At the DFT (r2SCAN) level, Ti2FeRu3Rh2B2 (P2/m) shows a volume of 12.4 Å^3/atom.
According to the RPA on the volume (on r2SCAN's orbitals), CaCo2H6 (P6/mmm) has a RPA equilibrium volume of 8.09 Å^3/atom.
According to DFT (r2SCAN), the (010) surface of Ba5Ru2O9(O2) (C2/c) has a surface energy per unit area of 0.80 J/m2.
According to DFT (r2SCAN), the (101) surface of MnIn3 (P4_2/mnm) has a vacuum work function of 4.18 eV.
At the r2SCAN+rVV10 level, Tl3PmS3 (P21/m) shows a modulus of elasticity in shear of 13 GPa and an E of 33 GPa.
According to DFT (r2SCAN), Cr3Pt (Pm-3n) has a theoretical density of 10.45 g/cc, an energy relative to competing phases of 93 meV atom⁻¹, a cohesive energy of 4.18 eV/atom and a DOS at E_F of 0.59 per eV per atom.
At the DFT (r2SCAN) level, weberite-type Na2Te2O7 shows a modulus of elasticity in shear of 81 GPa and an E of 196 GPa.
At the r2SCAN+rVV10 level, RbInBr2 (R-3m) shows a total magnetic moment per atom of 0.00 Bohr magnetons per atom.
At the hybrid DFT (HSE06) level, Bi2MgSnO6 (R3) shows a calculated band gap of 4.25 eV.
At the r2SCAN+rVV10 level, Bi2Sn2Te5 (P-3m1) shows a volume of 33.5 Å^3/atom.
At the hybrid DFT (HSE06) level, CaZrN2 (R-3m) shows a calculated smallest direct band-gap energy E_g,dir of 2.13 eV.
According to r2SCAN+rVV10, MnGe2Se4 (R-3m) has a largest site-resolved magnetic moment of 3.85 μB, a magnetic polarization J of 0.00 T, an absolute value of the spin polarization at E_F of 0.00 % and an energy gain of the FM state over the most stable alternative spin configuration of -45 meV per magnetic atom.
According to a Pourbaix diagram (r2SCAN, with tabulated energies of ions and oxides), Zr2Ga (I4/mcm) (pH: 7) has a Gibbs free energy relative to the stable Pourbaix phases at 0 V and pH 7 of 3.89 eV/atom, a mole fraction of constituent elements other than O and H leached or evolved as gas at 0 V, pH 7 of 0.00 % and a PBR based on oxygen-containing solid products (pH 7, 0 V) of 1.6.
According to DFT (r2SCAN), the (110) surface of Al2TeS2 (I4_1md) has an ionization energy of 5.63 eV.
At the r2SCAN, for one domain at 0 K level, zinc-blende MgSe (F-43m) shows a magnitude of the longitudinal piezoelectric coefficient d_33 along c of 0.0 pC/N.
According to DFT (r2SCAN), Fe2Al3Si (Fd-3m) has an E_form of -0.26 eV/atom.
According to DFT (r2SCAN), the (031) surface of Y3Cu9Al2 (Immm) has a surface energy per unit area of 1.49 J/m2.
At the DFT (r2SCAN) level, monoclinic GaAlO3 (C2/m) shows a total magnetic moment per atom of 0.00 Bohr magnetons per atom.
At the DFT (r2SCAN) level, Sr4H7 (P-43m) (remark: the magnetic order is undecided) shows a largest site-resolved magnetic moment of 0.03 μB, a magnetic polarization J of 0.06 T and an absolute value of the spin polarization at E_F of 69 %.
At the r2SCAN+rVV10 level, the (01-1) surface of Pd(AsF6)2 (P-1) shows a surface energy per unit area of 0.28 J/m2.
According to a photovoltaic cell's simulation (drift-diffusion, with HSE06's gap and AMSET on r2SCAN's bands), Sr3GeO (Pnma) has a power conversion efficiency under 638 nm laser illumination of 13.7 %, a J–V curve fill factor at a laser wavelength of 638 nm of 69 %, a short-circuit responsivity under a 638 nm laser of 509 mA/W and a Voc (638 nm laser) of 0.39 V.
According to G0W0 with the Bethe-Salpeter equation (from r2SCAN), GaPSe2S2 (P222) has an energy of the lowest-lying direct excitonic state at the G₀W₀+BSE level of 2.46 eV and a calculated E_b of the optical-gap exciton of 0.78 eV.
At the r2SCAN+rVV10 level, the (0001) surface of CsK2Au3Sb2 (R-3m) shows an ionization energy of 2.94 eV.
At the DFT (r2SCAN) level, LaTi2Ir2 (I4/mmm) shows a bulk modulus B of 142 GPa.